Computed values

Formula; Symmetry; Case; Theory; Remark; Result; measured
Sc3Ga2Al3P8; Cmm2; +1.6% biaxial strain in the (001) plane; PET-MAD-S 1.6 (machine-learned potential); -; "total energy per atom referenced to zero strain 3.156 meV/atom; average of the two in-plane principal stresses (tension taken as positive) 1.388 GPa"; -
BaAs3; P21/c; on the lattice of BaP3; rMS-RPBEl; -; electron effective mass m* 0.60 m_e; -
CrIn; P4/nmm, no. 129; -; MACE-MPA-0 (machine-learned potential); not the ground state; E_f 0.27 eV atom⁻¹; -
Cu₂HgSiO₄; Pmn2₁, no. 31; -; MACE-MPA-0 (machine-learned potential); -; E_f -1.29 eV atom⁻¹; -
Mg₆GeO₈; Fm3̄m, no. 225; under biaxial strain of +1.6% in the (001) plane, other dimensions fixed; HSE06; -; "average nearest-neighbour interatomic distance 2.011 angstrom; minimum first-shell coordination distance d_min of Mg 2.095 angstrom; distance from Mg to its farthest first-shell neighbor 2.139 angstrom"; -
LiCd₂GaS₄; I4̄, no. 82; -; PBEsol; -; volume per atom 22.0 A^3/atom; -
ZrNiSi₃; Cmmm, no. 65; P = 3 GPa; HSE06; -; average DOS within approximately ±0.2 eV of the Fermi level 0.163 states/eV per atom; -
Cr3WB4; Pc; +1.2% biaxial strain in the (001) plane; r2SCAN; -; "cell length a 4.250 angstrom; unit cell dimension b 4.251 angstrom; c-axis lattice parameter 8.230 angstrom; ρ 8.858 g/cm³; average nearest-neighbour interatomic distance 2.004 angstrom; minimum first-shell coordination distance d_min of W 2.231 angstrom"; -
YCoNi₃Sn₆; Cm, no. 8; -; PBEsol+DMFT; -; "largest local d moment surviving at long times in the paramagnet 0.154 Bohr magnetons; maximum instantaneous local moment of a d shell 1.342 Bohr magnetons; m*/m_band 1.169"; -
C₄₆H₅₄Si₂; P1̄, no. 2; -; r²SCAN+D3(BJ); doubtful: the cell isn't fully relaxed; softest optical mode frequency at q = 0 (negative if unstable) 28.43 cm-1; -
Cs₄Rb₄ZnHgBi₄; C2/m, no. 12; P = 0.5 GPa; HSE06; -; "cell length a 21.31 angstrom; unit cell dimension b 6.363 angstrom; c-axis lattice parameter 11.03 angstrom; ρ 4.455 g/cm³; average nearest-neighbour interatomic distance 3.339 angstrom; minimum first-shell coordination distance d_min of Cs 3.801 angstrom"; -
Rh₅Cu₄; I4/mmm, no. 139; fixed Rh₅Pt₄ cell; N12; -; "average DOS within approximately ±0.2 eV of the Fermi level 1.524 states/eV per atom; degree of spin polarisation around E_F -8.76 %; largest on-site spin moment 0.739 Bohr magnetons"; -
InTa₃Bi₅; P6/mmm, no. 191; ε_biax = -3% in the (101̄0) plane; MGGAC; -; average DOS within approximately ±0.2 eV of the Fermi level 0.514 states/eV per atom; -
LaYAl2O6; P4/mmm; -; MACE-MPA-0 (machine-learned potential); -; bulk modulus 194 GPa; -
CdPb₄Se₅; I4/mmm, no. 139; ε_biax = +2% in the (110) plane; PBEsol; doubtful: the gap is so narrow that the bands may be inverted; electron effective mass m* 0.21 m_e; -
rocksalt InSb; -; P = 1 GPa; MACE-MPA-0 (machine-learned potential); -; volume per atom 28.0 A^3/atom; InSb (F-43m) at ambient pressure: volume 33.98 Å³/atom (diffraction)
InSbSSe₂; P3m1, no. 156; uniaxially strained by +0.5% along [112̄0]; OFR2; -; "strong-absorption onset (α = 10 μm⁻¹) 1.626 eV; reflectance at 589 nm 45.69 %; index of refraction at 589 nm 3.972; extinction coefficient at 589 nm 2.130; index of refraction at 193 nm 1.299; extinction coefficient at 193 nm 1.609"; -
α-Ti; P63/mmc; +0.5% biaxial strain in the (11-20) plane; spline MEAM (force field); -; "total energy per atom referenced to zero strain 0.473 meV/atom; average of the two in-plane principal stresses (tension taken as positive) 0.872 GPa"; -
NbCo₄Ti₅; P4/mmm, no. 123; P = 9 GPa; r2SCAN; -; "average DOS within approximately ±0.2 eV of the Fermi level 0.668 states/eV per atom; degree of spin polarisation around E_F 34.89 %; largest on-site spin moment 1.280 Bohr magnetons"; -
Si₅S₆; C2/m, no. 12; uniaxially strained by +1.6% along [100], zero transverse strain; PET-OMAD-S (machine-learned potential); -; "total energy per atom referenced to zero strain 1.385 meV/atom; uniaxial stress σ (positive in tension) 1.588 GPa"; -
Ca₂Se₃; P1̄, no. 2; fixed Ba₂Se₃ cell; PBEsol; -; "average nearest-neighbour interatomic distance 2.857 angstrom; mean distance between the calcium site and the 9 closest atoms 3.394 angstrom"; -
Fe₃In; P6₃/mmc, no. 194; two-up, one-down spin sequence; PBEsol; -; calculated VBM–CBM gap 0.00 eV; -
GaInPAs; Pmm2, no. 25; P = 1 GPa; QSGW; -; calculated VBM–CBM gap 1.57 eV; -
LaCo₂GeSb; P4/nmm, no. 129; fixed LaAg₂GeSb cell; r2SCAN; -; net magnetic moment μ 0.79 Bohr magnetons per atom; -
Sc₂Zr₃N₄; P3̄m1, no. 164; -; PBEsol; doubtful; average DOS within approximately ±0.2 eV of the Fermi level 0.406 states/eV per atom; -
CuGa₂SbS₂; I4̄m2, no. 119; -; PET-MAD-S 1.6 (machine-learned potential); -; bulk modulus 65 GPa; -
HfCo₄Ge₆; I4̄2m, no. 121; -; vdW-DF2; -; average DOS within approximately ±0.4 eV of the Fermi level 0.524 states/eV per atom; -
TiVSn₂S₈; P2/m, no. 10; ε_biax = +2% in the (001) plane; MS-PBEl; doubtful: the cells may be in different spin or electronic states, so their differences needn't come from the stated change; "average DOS within approximately ±0.4 eV of the Fermi level 0.221 states/eV per atom; degree of spin polarisation around E_F 54.13 %"; -
Cu2TiSe2Te; Imm2; +3% biaxial strain in the (001) plane; LDA; doubtful: the gap is so narrow that the bands may be inverted; electron effective mass m* 1.21 m_e; -
Hg₅S₂Se₂Te; C2/m, no. 12; -; AM05; doubtful: it includes the strain energy of another functional's geometry; E_f -0.28 eV atom⁻¹; -
Pb₃Sn₂HgSe₆; C2/m, no. 12; -; PET-MAD-S 1.6 (machine-learned potential); -; bulk modulus 50 GPa; -
orthorhombic Bi₂Se₃; -; ε_biax = -0.75% in the (001) plane; PBEsol+D3(BJ); -; calculated VBM–CBM gap 0.98 eV; unstrained Bi2Se3 (tetradymite type, R-3m): band gap 0.28 eV